First-principles data

compound  space group  system  functional  remark  result  lab value
IrCuAl2  Cmme  +1.2% biaxial strain in the (010) plane  PBEsol  -  atomic volume 13.5 Å3/atom  -
CdGe2I6  P-3m1, trigonal  under biaxial strain of +3% in the (0001) plane, other dimensions fixed  PBE0@PBE  -  calculated electronic band gap 3.34 eV  -
HfZn2GeO6  R3, rhombohedral  -  MACE-MPA-0 (machine-learned potential)  -  compression modulus 165 GPa  -
TaNb2N3  Cm  -  PBE  -  average of the 6 shortest interatomic distances from the N site 2.239 Å  -
hcp germanium  P63/mmc, hexagonal  -  PBE+rVV10L  -  frequency of the lowest Γ-point optical mode (negative values denote imaginary frequencies) 19.34 cm^-1  -
SnGe  Imm2  +2% biaxial strain in the (010) plane  PBE  -  ΔE vs. the undeformed cell 5.744 meV per atom; average of the two in-plane principal stresses (tension taken as positive) 1.457 GPa  -
MoTaTi2Se8  Pmm2, orthorhombic  (010) in-plane biaxial strain of +2.4%  LDA  -  calculated electronic band gap 0.00 eV  -
Ru3VNb2Si3  Amm2, orthorhombic  -  PBEsol  -  atomic volume 14.1 Å3/atom  -
RuBiO3  R3m, rhombohedral  -  MACE-MPA-0 (machine-learned potential)  -  compression modulus 117 GPa  -
NbS2 (niobium disulphide)  -  2D sheet, uniaxial strain εyy = -1.5%, y in-plane and ⊥ shortest lattice vector  PBE  -  ⟨dNN⟩ 2.472 Å; thickness d from the bottommost to the topmost atom 3.131 Å; shortest bond length from S to its first coordination sphere 2.472 Å; d_max from S to its first coordination shell 2.482 Å; transverse in-plane strain ε_trans 0.652 %  -
Cu2In  P6/mmm, hexagonal  -  MACE-MPA-0 (machine-learned potential)  -  atomic volume 15.4 Å3/atom  -
Al3Ga2InP6  Cm, monoclinic  uniaxial strain ε = +1.6% along [001]  GFN1-xTB (tight binding)  -  ΔE vs. the undeformed cell 1.184 meV per atom; stress along the uniaxial loading direction (positive for tension) 1.077 GPa  -
LaYSi2O7  C2, monoclinic  -  SevenNet-0 (machine-learned potential)  -  frequency of the lowest Γ-point optical mode (negative values denote imaginary frequencies) 66.16 cm^-1  -
Na3As-type sodium antimonide  -  -  GW (G0W0 from PBE)  -  calculated electronic band gap 1.04 eV  band gap 1.1 eV (α)
CrWNbN3  P3m1, trigonal  -  r2SCAN  not the ground state; doubtful  density of states N(E) averaged over approximately EF ± 0.2 eV 0.631 states/eV per atom  -
GaPO4  I-4  +3.6% uniaxial strain along [110], other dimensions held  r2SCAN  doubtful  mh* (harmonic average over directions) 5.311 m₀  -
ZnAu3Mg2  R-3m, rhombohedral  -  MACE-MPA-0 (machine-learned potential)  -  G_VRH 27.13 GPa; Hill Young's modulus EH 73.71 GPa; elastic stiffness constant C11 136.3 GPa; elastic stiffness constant C12 73.30 GPa; elastic stiffness constant C13 56.40 GPa; elastic stiffness constant C33 138.7 GPa  -
Ta2O5 (tantalum(V) oxide)  Pbam, orthorhombic  -  r2SCAN  -  formation energy from the elements -2.97 eV atom⁻¹  Ta2O5 (phase not stated): formation enthalpy -2090 kJ/mol, or -3.09 eV/atom (298 K)
hcp cobalt  -  -  LDA  -  net magnetic moment μ 1.44 μ_B/atom  saturation moment per atom 1.71 μB (298 K)
SnHfS4  C2/c, monoclinic  -  r2SCAN  -  density 4.803 g/cm3; ⟨dNN⟩ 2.466 Å; unit-cell parameter a 10.06 Å; b lattice parameter 10.09 Å; c-axis length 12.58 Å; conventional-cell β 112.9 deg  -
ZrSi6C7  I-4m2, tetragonal  -  PBE  -  calculated electronic band gap 0.53 eV  -
Ge2Sc2Te5  P-3m1  -  RPBE  -  calculated Eg^dir 0.704 eV  -
K  Im-3m  -  AM05  -  atomic volume 63.8 Å3/atom  volume 71.77 Å³/atom (66 K, diffraction)
WP2  C2/m  -  PBEsol  -  density 9.421 g/cm3; ⟨dNN⟩ 2.378 Å; unit-cell parameter a 8.460 Å; b lattice parameter 3.149 Å; c-axis length 7.453 Å; conventional-cell β 119.2 deg  density 9.3 g/cm³ (α), a = 8.49, b = 3.162, c = 7.456 Å (alpha, monoclinic OsGe2-type, single crystal, single-crystal X-ray diffraction, on the paper's own axes)
SnSi3O8  C2/m, monoclinic  -  LDA (VWN)  -  mh* (harmonic average over directions) 1.321 m₀  -
WMoSe4  Pmma  +1% biaxial strain in the (001) plane, other dimensions held  r2SCAN+D3(BJ)  -  ΔE vs. the undeformed cell 1.658 meV per atom; average of the two in-plane principal stresses (tension taken as positive) 1.245 GPa  -
InMgLi2  Fm-3m, cubic  -  PBEsol  -  formation energy from the elements -0.25 eV atom⁻¹  -
NbVO4  Cmmm, orthorhombic  uniaxial strain ε = -1.5% along [100]  PBE  -  net magnetic moment μ 0.31 μ_B/atom  -
AlIn2P2As  I-4m2, tetragonal  -  r2SCAN  -  frequency of the lowest Γ-point optical mode (negative values denote imaginary frequencies) 57.83 cm^-1  -
Sn2GeSeTe2  P-3m1  -  AM05  -  atomic volume 27.8 Å3/atom  -
PtNiGe  Pm  -  WC  -  calculated electronic band gap 0.00 eV  -
ThCr2Si2-type Ir2YSi2  -  -  PBE  -  calculated electronic band gap 0.00 eV  Ir2YSi2 (P4/nmm): band gap 0 eV (a metal, no gap)